Simulation summary

According to vdW-DF-C09, Bi2Ta2O7 (Fd-3m) has an average DOS within approximately ±0.4 eV of the Fermi level of 0.519 states/eV per atom. At the PET-OMat-S (machine-learned potential) level, ordered Hf2Pt2Al0.5In0.5Sb (I-4) shows a cell volume per atom of 21 Å^3/atom. According to GGA-PBEsol, MgHg5S3Te3 (P3m1) has a GH of 12.33 GPa, a VRH-averaged elastic modulus E of 34.01 GPa, an elastic constant C11 of 62.94 GPa, an elastic constant C12 of 40.15 GPa, an elastic constant C13 of 33.93 GPa and an elastic constant C33 of 80.70 GPa. At the PET-OMAD-S (machine-learned potential) level, TiRh4Al5 (P4/mmm) shows a formation energy from the elements of -0.9 eV/atom. At the r²SCAN level, Y6Au4AlGa (Fmmm) shows a lattice parameter a of 7.151 Å, a b lattice parameter of 7.154 Å, a lattice constant c of 21.71 Å, a mass per unit volume of 8.481 g/cm^3 and a mean nearest-neighbor separation of 3.084 Å. At the r2SCAN+D4 level, C4H10N2O2 (Pnma) (-0.8% biaxial strain in the (100) plane) shows a computed E_gap of 4.9 eV. At the PET-MAD-S 1.6 (machine-learned potential) level, MgSnAs2 (Cm) shows a lowest Γ-point phonon frequency excluding acoustic modes (imaginary reported as negative) of 49.59 1/cm. At the vdW-DF-cx level, YHfTaO6 (P-31c) (remark: doubtful) shows a harmonic mean of the directional hole effective masses of 1.525 m_0. At the SCAN level, In2AlPAs2 (P3m1) shows a cell volume per atom of 25 Å^3/atom. At the r²SCAN level, B2 YbZn (Pm-3m) (remark: doubtful: the average over energy may be far from the value at the Fermi level itself, and can even change the other way) shows an average DOS within approximately ±0.2 eV of the Fermi level of 1.494 states/eV per atom. According to MACE-MPA-0 (machine-learned potential), TiNbMo6 (P4/mmm) has a formation energy from the elements of -0.1 eV/atom. Measurements on C10H4F3NO2S (P21/c) at ambient pressure find a volume of 11.35 Å³/atom (120 K, diffraction). At the HSE06+D3(BJ) level, C10H4F3NO2S (P21/c) (at 6 GPa) shows a cell volume per atom of 9 Å^3/atom. Experiment gives CdSe (P63mc) a volume of 28.05 Å³/atom (diffraction). At the GGA-PBEsol level, CdSe (P63/mmc) shows a cell volume per atom of 23 Å^3/atom. According to GGA-PBEsol, Mg8SSe7 (P3m1) has a computed minimum direct energy gap of 2.592 eV. Experiment gives unstrained VAu4 (I4/m) an ordered moment of 1 μB (for V, pulsed-field magnetization). At the GGA-PBEsol level, VAu4 (C2/m) (+3% biaxial strain in the (100) plane, other dimensions held) shows an average DOS within approximately ±0.4 eV of the Fermi level of 0.786 states/eV per atom, a largest atomic spin magnetic moment of 2.194 Bohr magnetons, an elastic strain energy of 30.33 meV per atom and an average in-plane stress (tensile positive) of 8.990 GPa. At the r²SCAN level, BaBi2Al2O7 (R32) (-3% uniaxial strain along [0001], other dimensions held) shows an elastic strain energy of 4.916 meV per atom and an axial stress under uniaxial loading (tensile positive) of -2.652 GPa. According to BLYP, InAlBP3 (Imm2) (remark: doubtful) has a me* of 0.40 m_0. According to HSE, FeCo3 (P-6m2) (remark: doubtful) has a formation energy from the elements of 0.0 eV/atom. At the r²SCAN level, VSn3Se8 (P-3m1) shows a computed E_gap of 0.0 eV. At the PET-MAD-S 1.6 (machine-learned potential) level, HfZn3AlGa2 (P1) shows a GH of 47.93 GPa, a VRH-averaged elastic modulus E of 121.1 GPa, a highest Γ-point phonon frequency of the simulation cell of 336.2 1/cm, a ΔE relative to the C2/m ordered structure (67% unlike pairs) of 2.519 meV per atom, a νH of 0.263 and an isotropic aggregate VP of 4.548 km s⁻¹. According to GGA-PBEsol, ordered Mg0.4Zn0.6S0.4Te0.6 (R3m) (-2% uniaxial strain along [1-100]) has a cell volume per atom of 26 Å^3/atom. According to MACE-MPA-0 (machine-learned potential), AgAuIn4 (Amm2) has a cell volume per atom of 24 Å^3/atom. According to HSE, Mn2HfWO8 (Cmmm) has a largest atomic spin magnetic moment of 3.775 Bohr magnetons. At the MACE-MPA-0 (machine-learned potential) level, Ca2AgPt3 (R-3m) shows a lowest Γ-point phonon frequency excluding acoustic modes (imaginary reported as negative) of 62.02 1/cm. At the r²SCAN level, TiVGe2Si2 (F222) shows a Debye temperature from elastic constants of 604.2 K. According to MACE-MPA-0 (machine-learned potential), lead pyrotantalate (Fd-3m) (on the lattice of Ca2Ta2O7) has a GH of 80.60 GPa, a VRH-averaged elastic modulus E of 216.4 GPa, an elastic constant C11 of 309.5 GPa, an elastic constant C12 of 188.6 GPa, an elastic constant C44 of 97.74 GPa and a νH of 0.342. According to HSE, Au3Sc3S3Te2Se (Cm) has a cell volume per atom of 24 Å^3/atom. At the r²SCAN level, La6CuAgAl6Si4 (P-62m) shows a cell volume per atom of 22 Å^3/atom. At the SOGGA level, Ge5Se5S (Cm) shows an average DOS within approximately ±0.4 eV of the Fermi level of 0.384 states/eV per atom. At the rVV10+SOC level, NbVS2Se2 (P-3m1) (spins ferromagnetic) shows a computed E_gap of 0.0 eV. At the SevenNet-l3i5 (machine-learned potential) level, Zr4CrCN4 (I4mm) shows a formation energy from the elements of -1.2 eV/atom. At the HSE level, LiErS2 (R-3m) shows a total magnetic moment per atom of 0.7 Bohr magnetons per atom.